Computed values

Experimentally, CoB (Pnma) has a volume of 7.86 Å³/atom (diffraction). At the r2SCAN level, cobalt monoboride (space group R-3m) shows a volume of 8 Å³ per atom. At the rev-vdW-DF2 level, HfTe4 (space group Ibam) shows a formation energy of -0.4 eV per atom. According to PBEsol+DMFT at 600 K with a fixed double counting, Cu4TeSe5 (space group Pmmn) has a magnetic ions' share of the states at the poorer edge of the gap by DMFT, taken as 0 if there is no gap or a wide band sets it of 0.00 %. According to r2SCAN+rVV10, NaAlBi2 (space group P-421m) (spin-restricted) has a density of 5.48 g/cm³ and a cohesive energy of 2.60 eV/atom. According to r2SCAN, RhSCl (space group R-3m) has a volume of 20 Å³ per atom. According to r2SCAN+rVV10, GaP3N6 (space group Pna21) has a density of 3.80 g/cm³, an energy above competing phases of -21 meV/atom and a cohesive energy of 4.78 eV/atom. Experiment gives Fe2O3 (Pna21) an ordered moment of 3.9 μB (nanostructure, for Fe, neutron powder diffraction at 200 K) and a saturation moment per atom of 0.09378 μB (nanostructure, 5 K, SQUID magnetometry). At the r2SCAN+U level, Fe2O3 (space group Pna21) shows a largest atomic moment of 3.90 μB, a magnetisation of 0.00 T and a lead of parallel spins over the best other order of -234 meV per magnetic atom. In the lab, FeS2 (Pa-3) shows a formation enthalpy of -178.2 kJ/mol (pyrite, 298.15 K) and a cohesive energy of 1152.1 kJ/mol (standard enthalpy of atomisation at 298 K). According to the RPA on formation and cohesion (on r2SCAN's orbitals), iron pyrite (ferrous disulfide) has a formation energy by the RPA of -0.57 eV per atom and a cohesive energy by the RPA of 3.80 eV per atom. At the r2SCAN level, Li5Fe4Co2As6 (space group Cmm2) shows a shear modulus of 33 GPa and a Young's modulus of 78 GPa. According to r2SCAN, Fe4Rh3Ir9 (space group P4/mmm) has a tensile strain at the peak stress of 8 % and an ideal tensile strength along a cube axis of 20.4 GPa. According to r2SCAN, Ca2YFe6As6 (space group I4/mmm) has a shear modulus of 24 GPa and a Young's modulus of 66 GPa. At the r2SCAN level, ZnScO (space group P4/mmm) (remark: the magnetic order is undecided) shows a net magnetic moment of 0.0 μB per atom. According to r2SCAN, Mg3ScN3 (space group Pmma) has a net magnetic moment of 0.0 μB per atom. At the r2SCAN level, Mg5Zn2NiTe8 (space group Imm2) shows a density of 4.39 g/cm³, an energy above competing phases of 67 meV/atom and a cohesive energy of 2.91 eV/atom. At the r2SCAN level, Fe2SnGe (space group P6/mmm) shows a net magnetic moment of 0.0 μB per atom. According to a search for other structures (r2SCAN, from learned potentials' guesses), LiBe4BN4 (space group R-3m) has a height above the crystal of the lowest other structure that a search finds of -53 meV per atom. According to r2SCAN+rVV10, Bi2Sn2O5 (space group P-1) has a net magnetic moment of 0.0 μB per atom. At the r2SCAN level, AuTaO4 (space group P-1) shows a volume of 13 Å³ per atom. According to r2SCAN, V3Fe5Zn2 (space group P4/nmm) has a formation energy of -0.1 eV per atom. At the r2SCAN level, Ag3RhHfO5 (space group P31m) shows a calculated least direct gap of 0.89 eV. According to r2SCAN+rVV10, HgThMoSe6 (space group P1) has a volume of 27 Å³ per atom. According to r2SCAN+rVV10, Sr5P2O2 (space group P42/mbc) has a net magnetic moment of 0.0 μB per atom. According to r2SCAN+rVV10, NaGaSn7 (space group R3m) has a density of 5.48 g/cm³, an energy above competing phases of 41 meV/atom, a cohesive energy of 3.21 eV/atom and a states at Fermi level of 0.02 per eV per atom. According to r2SCAN+rVV10, Bi3S5 (space group C2/m) has a density of 6.47 g/cm³, an energy above competing phases of 55 meV/atom and a cohesive energy of 3.25 eV/atom.